Simulation summary

Calculations on Ca3Cu2O4Cl2 (space group I4/mmm) (+2.4% uniaxial strain along [001]) with r²SCAN yield a density of states within about 0.4 eV of the Fermi level of 0.136 states/eV per atom, an energy relative to the unstrained cell of 0.906 meV/atom and a uniaxial stress, positive in tension of 0.726 GPa. With PBE0@PBE, we obtain for hexagonal gallium mononitride (space group P6<sub>3</sub>/mmc, no. 194) a calculated band gap of 3.20 eV. In experiments on GaN (phase not stated), the band gap is 3.5 eV (300 K, direct, approximate). Calculations on orthorhombic ordered Sn<sub>0.75</sub>Si<sub>0.25</sub>O<sub>2</sub> (space group Pmmm, no. 47) (Pmmm atomic arrangement with 0% mixed pairs) with PBE0@PBE yield a calculated band gap of 3.30 eV. With PBE, we obtain for cubic CaMgO<sub>8</sub>Pt<sub>6</sub> (space group Pm-3, no. 200) a density of states within about 0.4 eV of the Fermi level of 0.217 states/eV per atom. Calculations on Cu2ZnSiSe4 (space group I-42m) with LDA yield a calculated band gap of 0.42 eV. As measured, Cu2ZnSiSe4 (wurtz-stannite, Pmn21) has a band gap of 2.2 eV (indirect, E parallel to c, extrapolated to 0 K). Calculations on monoclinic AlCu<sub>2</sub>Pt (space group P2/m, no. 10) with PBE yield a calculated band gap of 0.00 eV. With PBEsol, we obtain for a 2D sheet of carbon (+4.8% in-plane uniaxial strain perpendicular to the shortest lattice vector) a lowest optical phonon at the zone centre (negative if imaginary) of 873.9 cm⁻¹. Calculations on cubic SrTiO3 (space group Pm-3m) (+1% uniaxial strain along [110]) with PBE yield a calculated smallest direct gap of 2.152 eV. In the lab, unstrained SrTiO3 (cubic perovskite, Pm-3m) shows a smallest direct gap of 3.77 eV (single crystal, 300 K, spectroscopic ellipsometry). With HSE06@PBE, we obtain for trigonal CdMgSe<sub>3</sub>Zn (space group P3m1, no. 156) (constrained to the MgCdZnS<sub>3</sub> lattice) a calculated smallest direct gap of 2.459 eV. With PBE, we obtain for a sheet of GaSbSeTe2 (remark: doubtful) a work function of 5.21 eV. Calculations on WMoRuCo (space group Pmmm) with PBE yield a volume of 14.0 Å³/atom. Calculations on B1 carborundum with vdW-DF-C09 yield a volume of 8.4 Å³/atom. Experimentally, SiC (24-layer polytype, R3m) has a volume of 10.37 Å³/atom (diffraction).